Calculated properties

When Si incorporated on the Sb sublattice (next to 1 Cu and 3 Mg) in SrMgCuSb2 in P3m1 (1 in 12) is calculated with PBEsol, the lattice constant a is 4.415 angstrom, the lattice constant c is 7.837 angstrom, the mean dopant-site bond length (CN = 4) is 2.546 angstrom and the volume change per atom is -1.407 %.
We ran PBE on Mg14ZnAl in Amm2 and found that its lattice constant a is 10.11 angstrom, its b is 6.327 angstrom and its lattice constant c is 10.91 angstrom.
We ran LDA on Ca2CuO2Cl2 in I4/mmm and found that its lattice constant a is 3.786 angstrom, its lattice constant c is 14.54 angstrom, its crystallographic density Dx is 3.930 g/cc, its average nearest-neighbor distance is 2.276 angstrom and its min. internuclear distance is 1.893 angstrom. Measurements on it find a = 3.868, c = 15.032 Å (single crystal, 293 K, single-crystal X-ray diffraction).
We ran PBE on ordered KSnAs0.5Sb0.5 in P3m1 and found that its lattice constant a is 4.330 angstrom, its lattice constant c is 13.05 angstrom, its crystallographic density Dx is 4.013 g/cc, its average nearest-neighbor distance is 3.060 angstrom and its min. internuclear distance is 2.810 angstrom.